LMBJ run on Hg1 S2 Te1 Zn2 (I-4m2), external pressure of 1.5 GPa finished: hole conductivity effective mass (directional harmonic mean) = 0.361 m_0
PBEsol run on Fe1 Li1 Mg1 O3 (Imm2), under uniaxial strain of +1.5% in the [001] direction (remark: doubtful: it relaxed to a cell whose proportions differ from the given one's by over 8%) finished: net spin moment = 0.00 μB per atom
SevenNet-l3i5 (machine-learned potential) run on Ge2 Pt1 Ru1 Si2 (R-3m) (remark: without LO-TO splitting) finished: highest optical phonon frequency at Γ = 257 cm^-1
PBEsol run on rhombohedral LiNbO₃ (R3c) (remark: without LO-TO splitting) finished: highest optical phonon frequency at Γ = 877 cm^-1; vs lab value: LiNbO3 (R-3): highest zone-centre phonon 738 cm⁻¹ (powder, Raman scattering)
LDA run on TiSn2S2Te2Se2 (C2/m) finished: theoretical E_gap = 0.00 eV
LAK run on V2Re2Mo3 (C2/m) (remark: doubtful: it includes the strain energy of another functional's geometry) finished: E_f = -0.19 eV/atom
TASK run on C₁₀H₄F₂O₂S (Pnma), external pressure of 3 GPa finished: hole conductivity effective mass (directional harmonic mean) = 4.955 m_0
r2SCAN run on MgHf4TiNi6 (Imm2), -0.5% biaxial strain in the (001) plane finished: a = 4.351 angstrom, b lattice parameter = 6.246 angstrom, cell length c = 13.32 angstrom, density ρ = 10.44 g/cm³, average nearest-neighbour interatomic distance = 2.585 angstrom, minimum first-shell distance around Ni = 2.502 angstrom
HSE06 run on Sr2BiTaO6 (Fm-3m), on the lattice of Ba2BiTaO6 finished: theoretical minimum direct band gap = 3.431 eV, hole conductivity effective mass (directional harmonic mean) = 0.346 m_0
HSE06 run on Al1 Ga1 N7 Sc5 (R3m), (0001) biaxial strain, ε = -0.5% finished: theoretical E_gap = 1.23 eV
LDA run on Ba2 Fe1 O6 Pb1 (Fm-3m) (remark: not the ground state; doubtful: it includes the strain energy of another functional's geometry) finished: E_f = -2.19 eV/atom
r2SCAN run on MgZrPd (P-62m) finished: mean density of states in a window of roughly ±0.2 eV centred on EF = 0.800 states/eV per atom, Voigt–Reuss–Hill shear modulus = 26.37 GPa, Young's modulus E in the Hill approximation = 73.18 GPa, elastic modulus C11 = 140.6 GPa, elastic modulus C12 = 90.38 GPa, elastic modulus C13 = 100.7 GPa
HSE06 run on Mg1 Ni1 O6 Sn2 (R3), antiferromagnetic order between adjacent (10-10) planes finished: theoretical E_gap = 3.72 eV
PBEsol run on Ag3 Ir1 Ni4 (P3m1) finished: density ρ = 11.67 g/cm³, average nearest-neighbour interatomic distance = 2.530 angstrom, a = 2.681 angstrom, cell length c = 17.16 angstrom, mean bond length between the Ni site and its 12 nearest neighbours = 2.574 angstrom
PBEsol+DMFT run on ordered Hf₂Fe₂CuRhAl₀.₅In₁.₅ (Fmm2), (001) biaxial strain, ε = -1% finished: theoretical E_gap = 0.00 eV
GW (G₀W₀@r2SCAN) run on Cd1 In2 O6 Si1 (R3), under uniaxial strain of +1.5% in the [0001] direction finished: theoretical minimum direct band gap = 2.791 eV
HSE06 run on MoB (I41/amd), +2% uniaxial strain along [001] finished: mean density of states in a window of roughly ±0.2 eV centred on EF = 0.267 states/eV per atom, energy difference ΔE with respect to the unstrained lattice = 6.225 meV per atom, uniaxial tensile stress (negative in compression) = 9.777 GPa
r2SCAN run on Fe2 Pd1 Pt6 (C2/m) finished: mean density of states in a window of roughly ±0.2 eV centred on EF = 0.744 states/eV per atom, spin polarisation in the vicinity of the Fermi level = -29.21 %, largest atomic spin magnetic moment = 3.514 μ_B
PET-OMat-S (machine-learned potential) run on Al6 Ni3 Pt1 Ru2 (P4/mmm) finished: elastic modulus C44 = 99.32 GPa, νH = 0.293, longitudinal wave velocity of the polycrystalline aggregate = 5.990 km/s, transverse sound velocity vt of the polycrystalline aggregate = 3.240 km/s, ΘD (elastic) = 457.2 K
PBEsol run on Cu1 Pd1 Ru10 (P-6m2) finished: V/N = 13.3 Å^3/atom
MACE-MPA-0 (machine-learned potential) run on Ag1 Au1 Pt2 W2 (Imma) finished: V/N = 16.4 Å^3/atom
r2SCAN run on Ni2 Ru1 Sc4 Zn1 (R-3m) finished: V/N = 16.5 Å^3/atom
r2SCAN run on Pb1 S4 Sn2 Zn1 (Pmm2) finished: V/N = 24.1 Å^3/atom
MACE-MPA-0 (machine-learned potential) run on Hf2 O6 Sn1 Sr1 (R3) finished: V/N = 16.0 Å^3/atom